DFT results

orthorhombic Cl1 H2 Li1 O1 (space group Cmcm) (biaxial ε$_∥$ = -0.75%, (100) plane) was studied in r2SCAN, where its volume equals 11.0 Å³ per atom. Experimentally, unstrained Cl1 H2 Li1 O1 (Cmcm) has a volume of 11.26 Å³/atom (173 K, diffraction).

Within LDA, orthorhombic B1 Co1 (space group Cmcm) (uniaxial strain ∥ [100]: +1.2%) is found to have a volume of 7.5 Å³ per atom. Measurements on unstrained B1 Co1 (Pnma) find a volume of 7.86 Å³/atom (diffraction).

hexagonal ordered Pd$_2$Si$_{0.5}$Ge$_{0.5}$ (space group P-6m2) was studied in PBEsol, where its volume equals 14.3 Å³ per atom.

PX-phase PbTiO$_3$ (biaxial ε$_∥$ = +3.6%, (001) plane) was studied in SevenNet-l3i5 (machine-learned potential), where its volume equals 16.2 Å³ per atom. Experiment gives unstrained PbTiO3 (I4/m) a volume of 14.65 Å³/atom (293 K, diffraction).

Within SevenNet-0 (machine-learned potential), beta-pyrochlore CsOs$_2$O$_6$ is found to have a volume of 15.1 Å³ per atom.

cubic AlP was studied in r2SCAN, where its volume equals 20.5 Å³ per atom.

Within PBEsol+D3, monoclinic Br4 Ca1 Cd1 (space group C2/m) is found to have a volume of 27.9 Å³ per atom.

Within PBE, orthorhombic Al5 Cu2 Ni1 (space group Pmm2) is found to have a volume of 14.2 Å³ per atom.

Within PET-MAD-S 1.6 (machine-learned potential), monoclinic Bi2 O10 Se3 (space group C2/c) (biaxial ε$_∥$ = -3.6%, (001) plane) is found to have a volume of 14.1 Å³ per atom. Measurements on unstrained Bi2 O10 Se3 (C2/c) find a volume of 14.59 Å³/atom (173 K, diffraction).

Within LDA, hexagonal MoTe$_2$ (biaxial ε$_∥$ = -1%, (0001) plane) is found to have a volume of 24.4 Å³ per atom. Experiment gives unstrained MoTe2 (P63/mmc) a volume of 24.96 Å³/atom (diffraction).

Within r2SCAN+rVV10, EuTe (space group Fm-3m) is found to have a volume of 34.1 Å³ per atom. Measurements on it find a volume of 35.68 Å³/atom (diffraction).

Within LDA, In2YAlN4 (space group Ama2) is found to have a volume of 14.3 Å³ per atom.

Within rigid-ion Morse (force field), scheelite-type ZrGeO$_4$ (biaxial ε$_∥$ = +2.4%, (110) plane) is found to have a volume of 10.9 Å³ per atom. Experiment gives unstrained ZrGeO4 (I41/a) a volume of 10.41 Å³/atom (diffraction).

orthorhombic As1 Ga1 In1 Sb1 (space group Pmm2) (pressure: 6 GPa) was studied in PET-OMat-S (machine-learned potential), where its volume equals 26.9 Å³ per atom.

Within PBE, triclinic Ge1 O6 Si1 Sn1 (space group P1) (biaxial ε$_∥$ = -3%, (001) plane) is found to have a volume of 14.6 Å³ per atom.

monoclinic Ga1 In4 P1 Sb4 (space group Cm) (biaxial ε$_∥$ = +1%, (010) plane) was studied in PET-MAD-S 1.6+D3(BJ) (machine-learned potential), where its volume equals 31.5 Å³ per atom.

Within optB88-vdW, cubic Be1 Ga1 Pt2 (space group Fm-3m) is found to have a volume of 13.9 Å³ per atom.

Within SevenNet-0 (machine-learned potential), Sc2RuFeO6 (space group R3) is found to have a volume of 11.4 Å³ per atom.

In2GaAs3 (space group P3m1) (P3m1 order with 33% unlike pairs) was studied in LDA, where its volume equals 25.8 Å³ per atom.

Within MACE-MPA-0 (machine-learned potential), monoclinic Nb1 O4 W1 (space group P2$_1$/c) (pressure: 2 GPa) is found to have a volume of 11.3 Å³ per atom.

Within PBE, cubic Ba2 O6 Pb1 Zr1 (space group Fm-3m) (biaxial ε$_∥$ = -2%, (111) plane) is found to have a volume of 15.6 Å³ per atom.

Within PET-OMAD-S (machine-learned potential), tetragonal Al1 Nb1 O4 (space group P-4m2) is found to have a volume of 9.8 Å³ per atom.

stishovite (SiO2) (space group P42/mnm) was studied in BLYP, where its volume equals 8.2 Å³ per atom. Measurements on SiO2 (P42/mnm) find a volume of 7.75 Å³/atom (diffraction).

Within MACE-MPA-0 (machine-learned potential), orthorhombic O3 Sr1 Ti1 (space group Amm2) is found to have a volume of 12.4 Å³ per atom. As measured, O3 Sr1 Ti1 (Pm-3m) has a volume of 11.85 Å³/atom (diffraction).

Within PET-OMat-S (machine-learned potential), orthorhombic In7 P3 Sb4 (space group Imm2) is found to have a volume of 32.0 Å³ per atom.

delta-TaN (space group Fm-3m) was studied in PBE, where its volume equals 10.8 Å³ per atom. Experiment gives TaN (P6/mmm) a volume of 11.31 Å³/atom (diffraction).

Within PBEsol, orthorhombic Hf1 Pt1 Si1 (space group Pnma) (biaxial ε$_∥$ = +1.2%, (001) plane) is found to have a volume of 16.0 Å³ per atom. Experimentally, unstrained Hf1 Pt1 Si1 (Pnma) has a volume of 15.91 Å³/atom (diffraction).

monoclinic ordered Mg$_{0.5}$Zn$_{0.5}$O (space group C2/m) (biaxial ε$_∥$ = +1.5%, (001) plane) was studied in PET-MAD-S 1.6 (machine-learned potential), where its volume equals 9.7 Å³ per atom.

Within PBEsol, NiSe (space group Fm-3m) (+1.5% biaxial strain in the (001) plane) is found to have a volume of 15.1 Å³ per atom. Experiment gives unstrained NiSe (P63/mmc) a volume of 15.55 Å³/atom (diffraction).

Within rVV10, 1T-VSe2 (space group P-3m1) is found to have a volume of 20.8 Å³ per atom.

γ-TiCu (space group P4/nmm) (+1.5% biaxial strain in the (001) plane) was studied in PBEsol, where its volume equals 14.1 Å³ per atom. In the lab, unstrained TiCu (P4/nmm) shows a volume of 14.22 Å³/atom (diffraction).

Within r2SCAN, CsSnCl$_2$Br perovskite (space group P4/mmm) is found to have a volume of 36.3 Å³ per atom.